DFT results

At the DFT (PBEsol) level, ordered Sc₀.₂₅In₀.₅Al₀.₂₅N (space group P2/m, No. 10) (remark: without LO-TO splitting) shows a highest Γ-point phonon frequency of 635 1/cm.
According to DFT (PBEsol), hexagonal delafossite YCuO₂ (remark: without LO-TO splitting) has a highest Γ-point phonon frequency of 730 1/cm.
According to r2SCAN+D3(BJ), InGa5Se5S (space group Cm) (at 1 GPa) (remark: without LO-TO splitting) has a highest Γ-point phonon frequency of 336 1/cm.
According to PET-OMat-S (machine-learned potential), Ti4CrC4 (space group I4/m) (remark: without LO-TO splitting) has a highest Γ-point phonon frequency of 739 1/cm.
At the DFT (PBEsol) level, PbCaS₂ (space group R3̄m, No. 166) (remark: without LO-TO splitting) shows a highest Γ-point phonon frequency of 250 1/cm.
According to DFT (PBEsol), Hf2Nb3Pt (space group R-3m) (remark: without LO-TO splitting) has a highest Γ-point phonon frequency of 304 1/cm.
According to DFT (PBEsol), cadmium oxide (CdO) (space group Pm3̄n, No. 223) (remark: without LO-TO splitting) has a highest Γ-point phonon frequency of 542 1/cm. In experiments on CdO (rocksalt, Fm-3m), the highest zone-centre phonon is 262 cm⁻¹ (infrared measurements).
At the DFT (PBEsol) level, SrGeSn₂O₆ (space group Imm2, No. 44) (remark: doubtful: this method may have relaxed the cell to another structure than the given one; without LO-TO splitting) shows a highest Γ-point phonon frequency of 717 1/cm.
According to r2SCAN meta-GGA, magnesium metastannate (MgSnO₃) (space group Cmcm, No. 63) (remark: without LO-TO splitting) has a highest Γ-point phonon frequency of 683 1/cm.
At the HISS level, ordered MnIn₀.₅Ga₀.₅ (space group P4/mmm, No. 123) (at the lattice parameters of Ti₂InGa) (remark: without LO-TO splitting) shows a highest Γ-point phonon frequency of 217 1/cm.
According to PET-MAD-S 1.6+D3(BJ) (machine-learned potential), ordered InP₀.₈₇₅As₀.₁₂₅ (space group F4̄3m, No. 216) (remark: without LO-TO splitting) has a highest Γ-point phonon frequency of 323 1/cm.
At the r2SCAN+D3(BJ) level, GaSCl (space group P2₁/m, No. 11) (at the lattice parameters of AlSCl) (remark: without LO-TO splitting) shows a highest Γ-point phonon frequency of 443 1/cm.